{"compound": "HfTa2O6", "space_group": "P-3m1", "system": "(11-20) surface, 3.6 Å film", "method": "PBEsol", "electronic density of states near the Fermi level (within about 0.2 eV) [states/eV per atom]": 0.186}
{"compound": "wurtzite aluminum phosphide", "system": "(11-20) surface, t_film = 9.7 Å", "method": "PBEsol+D3", "valence band maximum below the vacuum level [eV]": 5.78}
{"compound": "YSc3InN5", "space_group": "R3m", "system": "neutral H interstitial, 30-atom cell", "method": "PBEsol", "maximum host-atom displacement [angstrom]": 0.145}
{"compound": "monoclinic ordered Cd0.5Zn0.5Cl2", "space_group": "C2/m, monoclinic", "system": "isolated sheet, 2-layer", "method": "HSE06@PBE", "computed bandgap energy [eV]": 5.22}
{"compound": "6H-SiC", "space_group": "P63mc", "system": "Ga substituting for Si (site 1 of 3), 4.17% Ga", "method": "PBE", "computed maximum gap around the Fermi energy [eV]": 1.737, "computed energy separation between the highest filled and lowest empty states [eV]": 0.000, "experimental value": "undoped SiC (6H, P63mc): band gap 3.0 eV (300 K)"}
{"compound": "rhombohedral Ag4AuCuSn6", "space_group": "R-3, rhombohedral", "method": "r2SCAN", "E_f [eV atom⁻¹]": 0.06}
{"compound": "trigonal RhAsI", "space_group": "P3m1, trigonal", "method": "MACE-MPA-0 (machine-learned potential)", "remark": "doubtful: it includes the strain energy of another functional's geometry", "E_f [eV atom⁻¹]": -0.17}
{"compound": "rhombohedral lithium aluminum disulfide (LiAlS2)", "space_group": "R3m, rhombohedral", "method": "PBE+D4", "remark": "doubtful: it includes the strain energy of another functional's geometry", "E_f [eV atom⁻¹]": -1.22}
{"compound": "trigonal GaAlBAs3", "space_group": "P3m1, trigonal", "system": "substitutional In impurity at the Ga site, 1-in-9 replacement", "method": "HSE06@PBE", "computed maximum gap around the Fermi energy [eV]": 0.886, "computed energy separation between the highest filled and lowest empty states [eV]": 0.886}
{"compound": "tetragonal Zr2CN", "space_group": "P4/mmm, tetragonal", "system": "(110) surface, t_film = 13.8 Å", "method": "PBE", "remark": "doubtful: it includes the strain energy of another functional's geometry", "surface energy per unit area [J m-2]": 1.41}
{"compound": "trigonal ordered Y2In0.5Al0.5N3", "space_group": "P3m1, trigonal", "system": "substitutional C impurity at the N site (site 3 of 6), 16.7% C-doped", "method": "PBEsol", "remark": "doubtful: the moment doesn't fit the electron count, so bands are partly filled on this k-mesh", "net spin magnetic moment per cell [Bohr magnetons]": 0.728, "maximum spin magnetic moment on a single atom [Bohr magnetons]": 0.284}
{"compound": "bcc iron", "space_group": "Im-3m, cubic", "system": "(110) surface, t_film = 3.9 Å", "method": "PBEsol", "WF [eV]": 4.95, "experimental value": "work function 5 eV (single crystal, (110) face, clean surface)"}
{"compound": "chalcopyrite silver gallium selenide", "space_group": "I-42d, tetragonal", "system": "(110) surface, t_film = 4.2 Å", "method": "PBEsol", "electron affinity χ [eV]": 3.79}
{"compound": "rhombohedral ordered In0.5Ga0.5As0.75Sb0.25", "space_group": "R3m, rhombohedral", "method": "PBE", "a-axis length [angstrom]": 4.308, "cell parameter along the c axis [angstrom]": 42.25}
{"compound": "rhombohedral SnCdTe2", "space_group": "R-3m, rhombohedral", "system": "neutral Sn self-interstitial, cell size N_atoms = 28", "method": "optB88-vdW", "electronic density of states near the Fermi level (within about 0.4 eV) [states/eV per atom]": 0.200}
{"compound": "trigonal CoPdNi", "space_group": "P3m1, trigonal", "method": "PBEsol", "magnetic moment per atom [μB per atom]": 0.92}
{"compound": "HfGeO4", "space_group": "Cmmm", "system": "(100) surface, 13.1 Å film", "method": "PBE", "computed bandgap energy [eV]": 1.31}
{"compound": "CdAlGaS4", "space_group": "C2", "method": "r2SCAN", "CBM effective mass [m0]": 0.26}
{"compound": "orthorhombic Fe3CoNi4B4", "space_group": "Amm2, orthorhombic", "method": "PBEsol", "average volume per atom [Å³ per atom]": 8.5}
{"compound": "trigonal Sn5Si", "space_group": "P-3m1, trigonal", "system": "neutral Sn vacancy defect (site 5 of 5), Sn-rich environment, 36 atoms per supercell", "method": "PET-OMat-S (machine-learned potential)", "formation energy [eV]": 1.45}
{"compound": "o-hafnium oxide", "space_group": "Pca21, orthorhombic", "system": "(100) surface, t_film = 5.3 Å", "method": "PBE0@PBE", "computed direct gap Eg,dir [eV]": 6.634, "experimental value": "bulk HfO2 (monoclinic, P21/c): smallest direct gap 5.61 eV (powder, 300 K, diffuse reflectance)"}
{"compound": "orthorhombic GeSi5", "space_group": "Imm2, orthorhombic", "system": "(100) surface, H-passivated thin film, t = 7.8 Å", "method": "HSE06", "remark": "doubtful: the k-mesh, or the interpolation on it, may be too coarse", "electron affinity χ [eV]": 3.22}
{"compound": "monoclinic Nb2WMo2", "space_group": "C2/m, monoclinic", "system": "(110) surface, t_film = 12.7 Å", "method": "PBEsol", "WF [eV]": 4.25}
{"compound": "orthorhombic silver indium sulfide (AgInS2)", "space_group": "Pna21, orthorhombic", "system": "(010) surface, t_film = 16.3 Å", "method": "WC", "computed bandgap energy [eV]": 0.86, "experimental value": "bulk AgInS2 (Pna21): band gap 1.98 eV (300 K, polarized electroreflectance)"}
{"compound": "monoclinic LaTaO4", "space_group": "P21/c", "method": "r2SCAN", "a-axis length [angstrom]": 7.677, "b [angstrom]": 5.576, "cell parameter along the c axis [angstrom]": 7.818, "experimental value": "a = 7.701, b = 5.561 Å (monoclinic P21/c, ceramic, powder XRD, on the paper's own axes)"}
{"compound": "rhombohedral Sn2CGe", "space_group": "R3m, rhombohedral", "method": "PBEsol", "average volume per atom [Å³ per atom]": 21.8}
{"compound": "rutile tin dioxide", "space_group": "P42/mnm, tetragonal", "system": "(001) surface, t_film = 6.4 Å", "method": "SCAN", "valence band maximum below the vacuum level [eV]": 7.32, "experimental value": "SnO2 (P42/mnm): ionisation energy 8.6 eV"}
{"compound": "Cu2O", "space_group": "Pn-3m", "system": "Zn substituting for Cu, 1 in 16", "method": "PBEsol", "computed maximum gap around the Fermi energy [eV]": 0.331, "computed energy separation between the highest filled and lowest empty states [eV]": 0.000, "experimental value": "undoped Cu2O (Pn-3m): band gap 2.17 eV (0 K)"}
{"compound": "rhombohedral dibarium nitride (Ba2N)", "space_group": "R-3m, rhombohedral", "system": "(11-20) surface, t_film = 8.1 Å", "method": "PBE", "average nearest-neighbor distance [angstrom]": 2.515, "separation of the film's two opposite outermost atomic planes [angstrom]": 6.493, "shortest nearest-neighbor distance [angstrom]": 2.505}
{"compound": "ordered GaTe0.375Se0.125S0.5", "system": "isolated sheet", "method": "HSE06@PBE", "remark": "doubtful", "valence band maximum below the vacuum level [eV]": 5.40}
{"compound": "triclinic ordered MgSi0.25Ge0.75N2", "space_group": "P1, triclinic", "method": "PET-OMat-S (machine-learned potential)", "E_f [eV atom⁻¹]": -0.78}
{"compound": "trigonal ordered AlAs0.5P0.5", "space_group": "P3m1, trigonal", "system": "(11-20) surface, t_film = 11.9 Å", "method": "LDA", "remark": "doubtful: it includes the strain energy of another functional's geometry", "surface energy per unit area [J m-2]": 0.90}